compound, space group, case, functional, remark, result, experiment
BaCrS2, P4/nmm, spins parallel, DFT-LDA, -, net magnetization 1.0 Bohr magnetons per atom, -
Au4TeSeS6, P1, -, LAK, -, median of the optical transition energies 4.104 eV, -
CsSrP, P4/nmm, -, HSE06 hybrid DFT, -, volume per atom 39 Å³/atom, -
triclinic Sc4AsTeSe3, P-1, "P-1 ordered phase, 39% dissimilar pairs", PET-OMAD-S (machine-learned potential), -, volume per atom 23 Å³/atom, -
tetragonal Ni2IrTiGe2, P4mm, -, WC, -, calculated E_gap 0.0 eV, -
cubic LuAgRb2F6, Fm-3m, -, r2SCAN meta-GGA, -, effective mass of electrons 0.52 m_0, -
tetragonal AlCo5, P4/mmm, -, PET-OMat-S (machine-learned potential), doubtful: the cell is unstable against strain in DFT, elastic stiffness constant C44 135.0 GPa; Poisson's ratio (Hill) 0.359; longitudinal sound speed in the polycrystalline material 5.603 km s⁻¹; isotropic aggregate V_S 2.624 km s⁻¹; Debye temperature from elastic constants 392.0 K, -
monoclinic Bi2CoLa4, P21/m, -, r2SCAN meta-GGA, -, ΔH_f -0.7 eV/atom, -
tetragonal MoTa3O8, I4/mmm, -, r2SCAN+D3(BJ)-ATM, doubtful: it includes the strain energy of another functional's geometry, ΔH_f -2.5 eV/atom, -
orthorhombic ordered Ta0.5Nb0.5As, Imm2, (001)-plane biaxial strain: -2.4%, PET-OMat-S (machine-learned potential), -, softest optical mode frequency at q = 0 (negative if unstable) 131.7 cm-1, -
orthorhombic ZnCu2Au6, Fmmm, -, optB88-vdW, -, N(E) within ~0.2 eV of E_F 0.310 states/eV per atom, -
LiScHfCoCu2Al3, Pm, -, GGA-PBEsol, -, softest optical mode frequency at q = 0 (negative if unstable) 96.15 cm-1, -
orthorhombic Hg2Mg2S3Se, Cmm2, -, GGA-PBEsol, -, effective mass of electrons 0.12 m_0, -
monoclinic Zn4IrFe, C2/m, -, PET-OMat-S (machine-learned potential), -, ΔH_f -0.1 eV/atom, -
tetragonal Ta4Zr2TiHfGe4, P4mm, -, r2SCAN meta-GGA, -, volume per atom 18 Å³/atom, -
SnPbSeTe, P4/nmm, -, rev-vdW-DF2, -, volume per atom 31 Å³/atom, -
monoclinic ZnMgRh2Ti2, C2/m, -, r2SCAN meta-GGA, -, density 6.985 g cm⁻³; nearest-neighbor distance averaged over all atoms 2.604 Å; unit-cell parameter a 8.497 Å; b lattice parameter 4.235 Å; cell length c 5.171 Å; lattice parameter β (conventional cell) 91.40 °, -
Ba3Bi2As4, C2/c, -, PET-OMAD-S+D3(BJ) (machine-learned potential), -, volume per atom 31 Å³/atom, -
InGa3AsSb3, Pmm2, -, r2SCAN meta-GGA, doubtful: the gap is so narrow that the bands may be crossed or inverted, calculated direct band gap 0.079 eV, -
triclinic C16H4Cl4N4, P-1, 0.5 GPa, HSE06+D3, -, volume per atom 13 Å³/atom, "C16H4Cl4N4 (P-1) at ambient pressure: volume 12.89 Å³/atom (296 K, diffraction)"
L12 LaSn3, Pm-3m, -, r2SCAN meta-GGA, -, elastic stiffness constant C44 36.41 GPa; Poisson's ratio (Hill) 0.293; longitudinal sound speed in the polycrystalline material 3.621 km s⁻¹; isotropic aggregate V_S 1.958 km s⁻¹; Debye temperature from elastic constants 215.2 K, "C44 33.5 GPa (295 K, inelastic neutron scattering), Debye temperature 205 K (calorimetric, experimental value quoted from Bucher et al.)"
half-Heusler NiScSb, -, -, HSE06 hybrid DFT, -, calculated E_gap 0.4 eV, band gap 0.38 eV (Arrhenius fit of resistivity)
V2MoTiN4, P-6m2, on the lattice of V2MoCrN4, r2SCAN meta-GGA, -, N(E) within ~0.2 eV of E_F 0.523 states/eV per atom; shear modulus (VRH average) 238.0 GPa; VRH Young's modulus 596.8 GPa; elastic stiffness constant C11 654.2 GPa; elastic stiffness constant C12 261.1 GPa; elastic stiffness constant C13 238.8 GPa, -
tetragonal Ni2LaGeSb, P4/nmm, -, PET-OMat-S (machine-learned potential), -, softest optical mode frequency at q = 0 (negative if unstable) 37.79 cm-1, -
monoclinic Ir4RuMn, P2/m, -, rev-vdW-DF2, -, net magnetization 0.2 Bohr magnetons per atom, -
triclinic InCuSeS, P1, "P1 ordered phase, 58% dissimilar pairs", DFT-LDA, doubtful: it includes the strain energy of another functional's geometry, ΔH_f -0.5 eV/atom, -
half-Heusler MgCuSb, F-43m, "+3% biaxial strain in the (001) plane, other dimensions held", GGA-PBEsol, without LO-TO splitting, highest Γ-point phonon frequency 206 cm-1, -
monoclinic FeLa2MgO6, C2/m, 2 GPa, GGA-PBEsol, -, net magnetization 0.2 Bohr magnetons per atom, -
tetragonal NiPt2Ta, I4/mmm, -, r2SCAN meta-GGA, -, K_0 276 GPa, -
rhombohedral Ni3Co3Ru2Ta2Ti2, R3m, -, HSE06 hybrid DFT, -, calculated E_gap 0.0 eV, -
orthorhombic CoBaO2, Cmme, -, SevenNet-0 (machine-learned potential), -, volume per atom 16 Å³/atom, CoBaO2 (P3121): volume 16.62 Å³/atom (diffraction)
orthorhombic Al3Ni2PtCo2, Pmm2, -, DFT-LDA, -, N(E) within ~0.2 eV of E_F 0.601 states/eV per atom, -